Compound; Symmetry; experiment; Functional; Remark; Result
TaSe2H; R3m; -; r2SCAN+D3(BJ); -; conduction-band effective mass 0.57 m_e
ZrPtZn; P-62m; -; PBEsol; -; E_f -0.83 eV per atom
CdHg4Te5; Imm2; CdHg4Te5 (alloy, F-43m): band gap 0.15 eV (295 K, standard empirical value); LDA; -; computed band gap E_g 0.00 eV
MnMgC2O6; R-3; -; PBEsol; without LO-TO splitting; highest optical phonon frequency at Γ 1422 1/cm
RbKTl2Au4Te4; C2/m; -; HISS; -; average volume per atom 31.6 Å³ per atom
AuCu2In; P4/mmm; -; LDA; -; computed band gap E_g 0.00 eV
zinc blende boron nitride; -; band gap 6.1 eV (cubic); GLLB-SC; -; computed band gap E_g 6.64 eV
lime (CaO); -; smallest direct gap 6.88 eV (NaCl structure, 2 K, at X); TPSSh; -; computed direct gap E_g,dir 5.097 eV